DFT results

SevenNet-l3i5 (machine-learned potential) predicts that ZnCd5SSe5 (Pm, #6) (+3.6% uniaxial deformation along [010], cell otherwise fixed) has a strain energy per atom of 7.672 meV/atom and a uniaxial stress (tension positive) of 2.364 GPa.
Experimentally, SiC (cubic, F-43m) has a smallest direct gap of 6.0 eV (300 K). HSE06@PBE predicts that 14H-SiC has a calculated minimum direct band gap of 3.983 eV.
HSE predicts that ZrOSe (P213, #198) has a calculated band gap Eg of 2.95 eV.
PBE+D3(BJ) predicts that InGa3Te2Se2 (P3m1) (+1% biaxial strain in the (0001) plane) has a unit cell dimension a of 4.037 Å, a cell parameter along the c axis of 16.25 Å, a ρ of 5.335 g/cc, a mean nearest-neighbour (NN) spacing of 2.587 Å, a distance from gallium to the closest atom in its first coordination shell of 2.449 Å and a maximum distance from Ga to its first-shell neighbors of 2.671 Å.
PET-MAD-S 1.6 (machine-learned potential) gives BiCd2AsS6 (P-31m, #162) (P-31m ordering, 33% unlike pairs) a ΔEf of -0.31 eV per atom.
GGA-PBE predicts that Li3As (P63/mmc) (on the lattice of Li3Sb) has a lowest Γ-point phonon frequency excluding acoustic modes (imaginary reported as negative) of 65.12 cm^-1.
optB88-vdW predicts that RuIr (Pm-3m) has a magnetic moment per atom of 0.41 μ_B/atom.
EAM (force field) gives NiCoFe2 (P4/mmm, #123) a shear modulus (VRH average) of 46.57 GPa, an E_Hill of 125.8 GPa, an elastic stiffness constant C11 of 252.9 GPa, an elastic stiffness constant C12 of 39.76 GPa, an elastic stiffness constant C13 of 128.4 GPa and an elastic stiffness constant C33 of 167.8 GPa.
GFN1-xTB (tight binding) predicts that Ge3Si (P-3m1, #164) (+2% biaxial (11-20) strain at constant perpendicular cell length) has a strain energy per atom of 9.248 meV/atom and an average of the two in-plane principal stresses (tension taken as positive) of 2.969 GPa.
GGA-PBEsol predicts that HgMg3S2Se2 (P3m1) (-1% biaxial strain in the (11-20) plane) has a strain energy per atom of 1.129 meV/atom and an average of the two in-plane principal stresses (tension taken as positive) of -0.686 GPa.
PBE+D3(BJ) predicts that TaAlSe4 (P-6m2, #187) (lattice parameters set to AlTaS4 values) has an average DOS within approximately ±0.4 eV of the Fermi level of 0.566 states/eV per atom.
LDA gives HfSSe (P3m1, #156) (under biaxial strain of +1.5% in the (0001) plane) a strain energy per atom of 4.763 meV/atom and an average of the two in-plane principal stresses (tension taken as positive) of 2.304 GPa.
r²SCAN predicts that Cr3WSr4O12 (P4/mmm, #123) has a magnetic moment per atom of 0.11 μ_B/atom.
Experimentally, MnTe (P63/mmc) has a = 4.132, c = 6.712 Å (NiAs type) and a density of 6 g/cm³ (hexagonal, 298 K). GGA-PBE predicts that NiAs-type MnTe has a unit cell dimension a of 4.100 Å, a cell parameter along the c axis of 6.446 Å, a ρ of 6.462 g/cc and a mean nearest-neighbour (NN) spacing of 2.863 Å.
GGA-PBEsol predicts that HfLi8O6 (R-3, #148) has a ΔEf of -2.31 eV per atom.
GLLB-SC gives SnTiPbSrO6 (R3m, #160) an electron effective mass m* of 0.49 m0.
PET-OMat-S (machine-learned potential) predicts that CoFeLu2C2 (Pmmm, #47) has a ΔEf of -0.35 eV per atom.
GGA-PBE predicts that a nanosheet of W2SeTe3 (uniaxially strained in-plane by +0.75%, normal to a shortest lattice vector) has a lowest Γ-point phonon frequency excluding acoustic modes (imaginary reported as negative) of 73.04 cm^-1.
SevenNet-l3i5 (machine-learned potential) gives Si3ZrO8 (Cmmm, #65) a cell volume per atom of 9.7 A^3/atom.
r²SCAN predicts that Pb2TeS (R-3m) (-1.5% biaxial strain in the (0001) plane) (remark: without LO-TO splitting) has a highest-frequency Γ mode without LO–TO splitting of 170 cm^-1.
GGA-PBE predicts that Ti5CN4 (Immm, #71) ([001] axis strained uniaxially by -2.4%) has a cell volume per atom of 9.6 A^3/atom.
As measured, Ni2LaSi (R-3m) has a volume of 17.63 Å³/atom (293 K, diffraction). GGA-PBEsol gives Ni2LaSi (R-3m, #166) a cell volume per atom of 16.9 A^3/atom.
GGA-PBE predicts that AlScSi2O7 (C2, #5) (under biaxial strain of +1.5% in the (100) plane) has a unit cell dimension a of 6.274 Å, a length of lattice vector b of 8.350 Å, a cell parameter along the c axis of 4.704 Å, a ρ of 3.315 g/cc, a mean nearest-neighbour (NN) spacing of 1.713 Å and a distance from aluminum to the closest atom in its first coordination shell of 1.931 Å.
r²SCAN gives InLi2 (Cmcm, #63) an elastic Debye temperature θD of 293.4 K.
GGA-PBE predicts that WGeSi (Amm2, #38) has a ΔEf of -0.10 eV per atom.
MACE-MPA-0 (machine-learned potential) gives TaGaP (P-62m) (+0.5% uniaxial strain along [0001]) a cell volume per atom of 15.9 A^3/atom.
revPBE predicts that a nanosheet of ScSbSe2Te (remark: doubtful) has an EA of 4.07 eV.
GGA-PBE gives Nb3Cr3C (Fd-3m) a unit cell dimension a of 11.56 Å.
GGA-PBE gives GaAlP2 (F-43m) a ΔEf of -0.52 eV per atom.
Experimentally, HgTe (F-43m) has a shear modulus of 14.7 GPa, a Young's modulus of 39.4 GPa (290 K, Hill average from single-crystal stiffnesses), a C11 of 54.8 GPa (zincblende, 290 K), a C12 of 36.6 GPa (cubic), a C44 of 21.23 GPa (single crystal, 298 K) and a Poisson's ratio of 0.344 (isotropic average of measured elastic constants). PET-OMAD-S (machine-learned potential) gives coloradoite (HgTe) a shear modulus (VRH average) of 8.69 GPa, an E_Hill of 24.21 GPa, an elastic stiffness constant C11 of 42.36 GPa, an elastic stiffness constant C12 of 34.84 GPa, an elastic stiffness constant C44 of 15.08 GPa and a Poisson's ratio from the Hill-averaged bulk and shear moduli of 0.392.
rev-vdW-DF2 predicts that GeSb2S4 (R3m, #160) has a ρ of 4.532 g/cc, a mean nearest-neighbour (NN) spacing of 2.661 Å, a unit cell dimension a of 3.863 Å, a cell parameter along the c axis of 37.79 Å and a closest interatomic contact involving germanium of 2.526 Å.
r²SCAN gives Al2Fe2CaO7 (R-3c, #167) a highest spin magnetic moment among all atomic sites of 3.980 μ_B.